Computed values

When rock-salt ScS in Fm-3m is calculated with CHGNet 0.3.0 (machine-learned potential), the volume is 17.8 Å^3/atom. Experimentally, it has a volume of 17.23 Å³/atom (diffraction).
We ran GGA-PBEsol on Sr2CrReO6 in Fm-3m (remark: doubtful) and found that its E_form is -2.33 eV per atom.
We ran GGA-PBE on an atomically thin sheet of Pb3ZrS8 (remark: doubtful: the gap is so narrow that the bands may be crossed or inverted) and found that its computed electronic band gap is 0.08 eV.
When Al4GaInP6 in No. 156 is calculated with PBE0@PBE, the computed minimum direct band gap is 3.010 eV.
We ran LDA on Ga2PbO4 in No. 9 (-0.75% (001) biaxial strain) and found that its E_strained − E_unstrained is 0.716 meV atom⁻¹ and its mean in-plane stress (negative in compression) is -1.085 GPa.
When bcc Fe in Im-3m is calculated with GGA-PBEsol, the θD from elastic constants is 520.6 K. In the lab, it shows a Debye temperature of 464 K (single crystal, from elastic constants, from literature single-crystal elastic constants).
We ran PET-OMat-S (machine-learned potential) on SnGeTe2 in No. 6 and found that its lowest zone-centre optic mode frequency (negative when imaginary) is 43.75 1/cm.
We ran GGA-PBE on FeNi2O4 in Fd-3m (+1.6% biaxial strain in the (001) plane) (remark: doubtful) and found that its electronic density of states near the Fermi level (within about 0.4 eV) is 0.818 states/eV per atom, its E_strained − E_unstrained is 1.295 meV atom⁻¹ and its mean in-plane stress (negative in compression) is 1.743 GPa.